DFT results

SnIn4Br6 [P4/mnc] | r²SCAN+rVV10 | V/N 31.5 A^3/atom
La2W3Si4 [P21/c] | DFT-r2SCAN | V/N 18.1 A^3/atom
VNaK2I6 [R-3] | r²SCAN+U+rVV10 | V/N 37.9 A^3/atom
TaCrGe [Pnma] | DFT-r2SCAN | V/N 15.2 A^3/atom
Pd2Zr2Sc [P4/mbm] | DFT-r2SCAN | V/N 19.8 A^3/atom
Sn2Al2Ra [I4/mmm] | DFT-r2SCAN | V/N 29.7 A^3/atom
MgBiO2F [P21/m] | DFT-r2SCAN | V/N 14.7 A^3/atom
Co2Fe3WP6O24 [R3] | r²SCAN+U | V/N 12.2 A^3/atom
MgBiAgCl6 [P-31c] | r²SCAN+rVV10 | V/N 25.0 A^3/atom
Au6PtMg5 [Immm] | DFT-r2SCAN | V/N 17.1 A^3/atom
Zn2Ni3Ge [Cmmm] | DFT-r2SCAN | V/N 11.8 A^3/atom
Sc2Gd2BI5 [C2/m] | r²SCAN+rVV10 | V/N 31.0 A^3/atom
FeRbCsCl4 [P-1] | r²SCAN+U+rVV10 | V/N 30.9 A^3/atom
Ga4La2Sr [Immm] | DFT-r2SCAN | V/N 27.0 A^3/atom
Ga4Sr3Si2 [C2/m] | DFT-r2SCAN | V/N 24.5 A^3/atom
In3AgSc4 [P4/mmm] | DFT-r2SCAN | V/N 21.8 A^3/atom
Ni5VP6O24 [R3] | r²SCAN+U | V/N 11.7 A^3/atom
Bi2Mg2Ca [P-3m1] | r²SCAN+rVV10 | V/N 29.7 A^3/atom; vs measured: volume = 29.76 Å³/atom (diffraction)
In4Rh5Mg [P4/mmm] | DFT-r2SCAN | V/N 16.1 A^3/atom
Y2Ga7 [P-3m1] | DFT-r2SCAN | V/N 18.9 A^3/atom
Ir4Ni5Si4 [I4/m] | DFT-r2SCAN | V/N 12.0 A^3/atom
GaMoHf2 [P4/mmm] | DFT-r2SCAN | V/N 18.3 A^3/atom
As2Cl4F6 [P4/n] | r²SCAN+rVV10 | V/N 18.6 A^3/atom
Cs3IF2 [Immm] | r²SCAN+rVV10 | V/N 36.4 A^3/atom
ZrMg4Y5 [P4/mmm] | DFT-r2SCAN | V/N 27.9 A^3/atom
NaCo(HCO2)3 [C2] | r²SCAN+U | V/N 13.0 A^3/atom
Zn2Rh4TiGe [P4/mmm] | DFT-r2SCAN | V/N 13.6 A^3/atom
InTl2NaBr6 [R-3] | r²SCAN+rVV10 | V/N 31.5 A^3/atom
Zn7Au2Pt [P3m1] | DFT-r2SCAN | V/N 16.6 A^3/atom
NiIrZnIn [F-43m] | DFT-r2SCAN | V/N 14.5 A^3/atom
CdBeSe2 [Cm] | DFT-r2SCAN | V/N 22.3 A^3/atom
Ag4ZrHf [P4/mmm] | DFT-r2SCAN | V/N 18.6 A^3/atom